Calculated properties

## monoclinic LiSn (P2/m)
PBEsol, at 300 K with vibrations results
atomic volume at 300 K with phonon contributions (PBEsol): 20.53 Å³/atom
lab value: volume 20.53 Å³/atom (diffraction)

## In2Bi (Imma)
DFT-r2SCAN results
average volume per atom: 30 Å³/atom

## ZnGeN2 (Pna21), temperature: 300
PET-MAD, anharmonic (SCPH), static frequency at 300 K, on a structure that the potential relaxed and DFT didn't results
static-limit frequency of the softest q = 0 optical phonon at 300 K from SCPH with a machine-learned force field: 132 cm^-1

## PbSeO4 (Pmn21)
DD-r²SCANH with spin-orbit coupling results
calculated band gap E_g: 5.6 eV
lab value: PbSeO4 (P21/c): band gap 4.3 eV (powder, diffuse reflectance)

## rhombohedral Y₆UO₁₂ (R3̄)
DFT-r2SCAN results
average volume per atom: 14 Å³/atom

## LiRuGaAl (F-43m)
DFT-PBE results
formation energy from the elements: -0.4 eV/atom

## ScZr (Pmmn)
r²SCAN, fully quasi-harmonic results
orientationally averaged coefficient of linear thermal expansion α_L at 300 K from fully quasiharmonic r²SCAN calculations: 6.8 10⁻⁶/K

## orthorhombic Cs₃Pb₂F₇ (Pnma)
DFT-r2SCAN results
remark: without LO-TO splitting
top zone-centre optical mode: 403 cm^-1

## cubic LiRh₂Sn (Fm3̄m)
DFT-PBEsol results
resistivity ρ at 300 K: 4 uOhm cm

## hexagonal MgZn₂BN₃ (P6₃mc)
r²SCAN+rVV10 with independent particles and HSE06's gap, where absorption reaches 1 per μm results
optical absorption edge taken at α = 1 μm⁻¹: 1.90 eV

## trigonal RbSr₂LuSi₂O₈ (P3̄)
a learned potential, at 300 K with vibrations, on a structure that the potential relaxed and DFT didn't results
MLIP atomic volume at 300 K with phonon contributions: 14.37 Å³/atom

## monoclinic Ag₄CoScO₄ (P2/m)
r²SCAN, for the best-conducting or the mean polarisation results
photon energy for an interband contribution of 1 to the imaginary permittivity (light polarized along the best-conducting direction or polarization-averaged): 0.38 eV

## orthorhombic Cs₂Hg₃Se₄ (C222)
r²SCAN+rVV10 results
mass per unit volume: 6.86 g cm⁻³
energy relative to the most stable decomposition products: 71 meV atom⁻¹
cohesive energy E_c: 2.30 eV/atom
lab value: Cs2Hg3Se4 (orthorhombic): density 6.83 g/cm³ (X-ray density, X-ray diffraction)

## orthorhombic rubidium tin trichloride (RbSnCl₃) (Cmcm)
DFT-HSE06 results
calculated band gap E_g: 3.1 eV

## tetragonal LiSc₄Ru₂Al (P4/mmm)
DFT-r2SCAN results
average volume per atom: 18 Å³/atom

## monoclinic RbKI₂Br₄ (P2/m)
r²SCAN+rVV10 results
ε(0): 14